| Compound | Symmetry | Case | Theory | Calculated band gap [eV] | expt. |
|---|---|---|---|---|---|
| HfTi2NbO8 | #21 | - | PBE | 0.0 | - |
| Cu6In3ScGa2O12 | #162 | - | HSE06 | 2.0 | - |
| Sr2CdSi2O7 | #113 | - | HSE06@PBE | 5.1 | - |
| Cs2Rb2WSeO6 | P3 | - | HSE06 | 3.6 | - |
| CuPt-ordered Ga2PAs | #160 | - | HSE06@PBE | 1.0 | GaP0.5As0.5 (alloy, F-43m): band gap 2.05 eV |
| Bi7SbTe12 | #160 | - | HSE06 | 0.5 | - |
| PbSnSeTe(11-20) surface | #160 | film thickness 6.6 Å | HSEsol | 0.6 | - |
| InAl2NP2(11-20) surface | #156 | film thickness 5.6 Å | HSEsol | 1.4 | - |
| HfZrO4(001) surface | #14 | film thickness 8.0 Å | HSE03 | 4.6 | - |
| pyrochlore Y2Zr2O7 | - | - | PBE | 2.9 | - |
| GaAlAsSb | Cm | - | r²SCAN | 0.8 | - |
| CdZnS2 | P3m1 | - | HSE03 | 2.4 | - |
| monoclinic NbTe2 | C2/m | (010) surface, 3.6 Å film | r²SCAN | 0.0 | bulk NbTe2 (C2/m): band gap 0 eV (a metal, no gap) |
| HfZrSi2 | P21/c | (001) surface, 12.2 Å film | PBEsol | 0.0 | - |
| Hf5SiN8 | #166 | - | PBEsol | 1.0 | - |
| InGaS2 | #160 | two-dimensional crystal, 1-layer-thick film | LDA | 1.8 | - |
| chalcopyrite MgSiAs2 | #122 | - | HSE06@PBE | 1.8 | optical gap 1.83 eV (at an unstated temperature) |
| InAlSb2 | #160 | - | PBE | 0.5 | - |
| ilmenite-type ZnTiO3 | R-3 | (0001) surface, 9.2 Å film | PW91 | 3.1 | bulk ZnTiO3 (R-3): band gap 3.06 eV |
| BiSbSTe2 | - | sheet | HSE06 | 1.2 | - |
| TbVO4 | I41/amd | - | SCAN | 0.8 | - |
| ZrScAgHg5 | Amm2 | - | PBEsol | 0.0 | - |
| Zn3SeTe2 | P3m1 | - | PBEsol | 0.6 | - |
| Si2N2O | Cmc21 | (010) surface, 11.1 Å film | HSE06 | 4.5 | - |
| SnPtS4 | #10 | two-dimensional crystal, 2-layer stack | HSE06@PBE | 2.0 | - |
| InGaP2(100) surface | #31 | film thickness 8.0 Å | HSE06@PBE | 2.4 | bulk Ga0.5In0.5P (alloy, F-43m): band gap 1.98 eV |
| ZnSiO3 | C2/m | - | HSE03 | 4.3 | - |
| Ni2GaAl(110) surface | #225 | film thickness 6.1 Å | PBEsol | 0.0 | - |
| CuAu-ordered AlGaAs2 | P-4m2 | - | HSEsol | 1.6 | - |
| Ti3Ta3Ru4Cu2 | #164 | - | r²SCAN | 0.0 | - |
| Mg | #63 | - | r²SCAN | 0.0 | Mg (phase not stated): band gap 0 eV (a metal, no gap) |
| Rb4HCl3 | P4/mmm | (110) surface, 12.9 Å film | PBE0@PBE | 4.5 | - |